compound & symmetry & system & functional & remark & result & experiment \\
\hline
monoclinic LaAuO$_{3}$ & P2$_{1}$/m, monoclinic & - & HSE06 & - & calculated direct gap E$_{g}$,dir 3.552 eV & - \\
trigonal MgCd$_{3}$Zn$_{2}$S$_{6}$(10$\bar{1}$0) surface & P31m, trigonal & slab thickness = 17.9 Å & HSE12 & - & calculated direct gap E$_{g}$,dir 3.318 eV & - \\
monoclinic As$_{2}$O$_{3}$ (arsenious oxide) & C2, monoclinic & isolated sheet, 3-layer & HSE06+D3 & - & calculated direct gap E$_{g}$,dir 5.291 eV & bulk As2O3 (monoclinic, P21/c): band gap = 4.0 eV \\
monoclinic InAl$_{3}$P$_{2}$As$_{2}$(010) surface & Cm, monoclinic & slab thickness = 8.0 Å & r2SCAN+D3(BJ) & - & calculated direct gap E$_{g}$,dir 1.920 eV & - \\
rhombohedral Rb$_{3}$K$_{2}$AgSb$_{2}$(11$\bar{2}$0) surface & R$\bar{3}$m, rhombohedral & slab thickness = 9.1 Å & AM05 & doubtful: the gap is so narrow that the bands may be crossed or inverted & calculated direct gap E$_{g}$,dir 0.124 eV & - \\
In2PSb & Cm & (010) surface, 4.4 Å film & HSE06 & - & calculated direct gap E$_{g}$,dir 2.253 eV & - \\
tetragonal Al$_{2}$SbBi(110) surface & I$\bar{4}$2d, tetragonal & slab thickness = 13.3 Å & r²SCAN & - & calculated direct gap E$_{g}$,dir 1.316 eV & - \\
Hf2Zr2S5Te3 & Pm & sheet, 1 layer & r2SCAN+D3(BJ)-ATM & doubtful: the gap is so narrow that the bands may be crossed or inverted & calculated direct gap E$_{g}$,dir 0.086 eV & - \\
tetragonal Mg$_{5}$STe$_{4}$(100) surface & I$\bar{4}$m2, tetragonal & slab thickness = 9.0 Å & HSE06 & doubtful: the cells may differ in a second way, such as a distortion that only some of them made, so their differences needn't come from the stated change & calculated direct gap E$_{g}$,dir 3.218 eV & - \\
orthorhombic LaNbO$_{4}$ (lanthanum orthoniobate) & Cmc2$_{1}$, orthorhombic & (110)-oriented surface, slab thickness = 7.6 Å & HSE06 & - & calculated direct gap E$_{g}$,dir 5.021 eV & bulk LaNbO4 (monoclinic fergusonite, C2/c): band gap = 4.35 eV (powder, UV-vis diffuse reflectance) \\
rhombohedral HfTeHI & R3m, rhombohedral & - & HISS+SOC & - & calculated direct gap E$_{g}$,dir 2.613 eV; reciprocal of the direction-averaged inverse hole effective mass 0.500 m_e & - \\
GeTe & P4/m & (001) surface, 9.9 Å film & LDA & - & calculated direct gap E$_{g}$,dir 0.657 eV & - \\
tetragonal SnGe$_{2}$(100) surface & I$\bar{4}$m2, tetragonal & 8.4 Å layer with hydrogen surface passivation & HSE12+SOC & - & calculated direct gap E$_{g}$,dir 1.263 eV & - \\
rhombohedral CaSnO$_{3}$ (calcium metastannate) & R$\bar{3}$, rhombohedral & (10$\bar{1}$1)-oriented surface, slab thickness = 13.6 Å & HSE06 & - & calculated direct gap E$_{g}$,dir 3.808 eV & - \\
monoclinic USbAsO$_{6}$ & Cm, monoclinic & isolated sheet, 1-layer slab & HISS & - & calculated direct gap E$_{g}$,dir 4.603 eV & - \\
RbK2P & #225 & - & MS1 & - & calculated direct gap E$_{g}$,dir 1.701 eV & - \\
Ga3PAs2 & Cmc21 & (110) surface, 11.6 Å film & HSE12 & - & calculated direct gap E$_{g}$,dir 2.427 eV & - \\
SrTa2O6 & P-31m & (11-20) surface, 5.3 Å film & HSE06 & - & calculated direct gap E$_{g}$,dir 6.069 eV & bulk SrTa2O6 (orthorhombic, Pnma): band gap = 4.4 eV \\
monoclinic ScAgF$_{4}$(010) surface & P2$_{1}$/c, monoclinic & slab thickness = 7.8 Å & LDA & - & calculated direct gap E$_{g}$,dir 2.533 eV & - \\
tetragonal SnGeO$_{4}$ & I4$_{1}$md, tetragonal & - & PBEsol & - & calculated direct gap E$_{g}$,dir 1.058 eV & - \\
NbOBr2 & C2 & sheet, 1 layer & HSE06+D3 & - & calculated direct gap E$_{g}$,dir 2.159 eV & - \\
monoclinic Cd$_{3}$S$_{2}$Se(010) surface & Cc, monoclinic & slab thickness = 10.9 Å & HSE06 & - & calculated direct gap E$_{g}$,dir 2.274 eV & - \\
Cd$_{4}$ZnS$_{5}$ & - & (010)-oriented film, ~10 Å slab cut parallel to {110} of the cubic parent structure, with Te occupying the outermost S sites & HSEsol & - & calculated direct gap E$_{g}$,dir 1.579 eV & - \\
trigonal Cs$_{3}$Cl$_{2}$Br(10$\bar{1}$0) surface & P$\bar{3}$m1, trigonal & slab thickness = 12.8 Å & HSE06 & - & calculated direct gap E$_{g}$,dir 4.543 eV & - \\
HgZn3S3Se & R3m & (11-20) surface, 3.9 Å film & HISS & - & calculated direct gap E$_{g}$,dir 3.561 eV & - \\
MgCu2GeSe4 & I-42m & (100) surface, 11.4 Å film & BEEF-vdW & - & calculated direct gap E$_{g}$,dir 0.864 eV & - \\
tetragonal Na$_{4}$SnSe$_{4}$(001) surface & P$\bar{4}$2$_{1}$c, tetragonal & slab thickness = 10.9 Å & HSE06 & - & calculated direct gap E$_{g}$,dir 2.623 eV & - \\
monoclinic BaBi$_{2}$O$_{4}$ & C2/m, monoclinic & - & rev-vdW-DF2 & - & calculated direct gap E$_{g}$,dir 2.673 eV & - \\
BaMgF4 & - & (010) film, about 7 Å thick, with Cl for the outermost F & HISS & - & calculated direct gap E$_{g}$,dir 4.961 eV & - \\
trigonal InAlSbAs & P3m1, trigonal & - & HSE06 & - & calculated direct gap E$_{g}$,dir 0.651 eV & - \\
hexagonal SrBi$_{2}$O$_{6}$(10$\bar{1}$1) surface & P6$_{3}$/mcm, hexagonal & slab thickness = 8.8 Å & HSE06 & - & calculated direct gap E$_{g}$,dir 2.510 eV & - \\
monoclinic HgZn$_{2}$S$_{3}$ & P2$_{1}$, monoclinic & - & PBEsol & doubtful: it relaxed to a cell whose proportions differ from the given one's by over 8% & calculated direct gap E$_{g}$,dir 0.795 eV & - \\